When L12 VNi3 is calculated with r²SCAN, the average volume per atom is 11.0 Å3/atom. When VNi3 (I4/mmm) is measured, the volume is 11.14 Å³/atom (diffraction).
We ran r²SCAN+U on LiFe3V2O8 (lithium iron vanadium oxide) [C2/m] and found that its net magnetic moment μ is 0.07 μB/atom.